SevenNet-0 (machine-learned potential) run on W2TaC3 [P-6m2] finished: C44 = 112.5 GPa, ν_H = 0.338, polycrystalline longitudinal sound velocity = 5.795 km s⁻¹, polycrystalline shear wave velocity = 2.865 km s⁻¹, Debye temperature derived from elastic moduli = 430.8 K
PBEsol run on cubic BAs [F-43m], -2.4% biaxial strain in the (001) plane finished: bulk elastic modulus = 163 GPa; vs expt.: unstrained BAs (cubic, F-43m): bulk modulus = 142 GPa (single crystal)
r²SCAN run on GaBP2 [P3m1] finished: lowest zone-center optical phonon frequency (negative if imaginary) = 124.5 cm-1
LDA run on CdAgSb [F-43m] finished: average volume per atom = 23 A^3/atom
GW (G0W0@PBEsol) run on zinc-blende GaP [F-43m], +1% biaxial strain in (001), no Poisson relaxation finished: calculated minimum direct energy gap = 2.522 eV; vs expt.: unstrained GaP (zincblende, F-43m): smallest direct gap = 2.78 eV (300 K)
r²SCAN run on Pt [Fm-3m] finished: resistivity ρ at 300 K = 10 μΩ-cm; vs expt.: resistivity = 10.6 μΩ cm (wire)
HSE06@PBE run on fluorite CdF2 finished: calculated band gap E_g = 5.1 eV; vs expt.: band gap = 8.0 eV (approximate)
PBEsol run on AuBiIn [F-43m] finished: E_form = -0.1 eV/atom
LDA run on L12 HfIr3 (remark: without LO-TO splitting) finished: top zone-centre optical mode = 182 cm-1
PBEsol run on cubic ZnTe, under biaxial strain of -3.6% in the (001) plane finished: effective mass of electrons = 0.09 m_0; vs expt.: unstrained ZnTe (F-43m): electron mass = 0.13 m_e
PET-OMAD-S (machine-learned potential) run on TiTa2Ru3 [P4/mmm] finished: average volume per atom = 15 A^3/atom
MACE-MPA-0 (machine-learned potential) run on zinc-blende BeSe [F-43m], +2.4% uniaxial strain along [110] finished: average volume per atom = 18 A^3/atom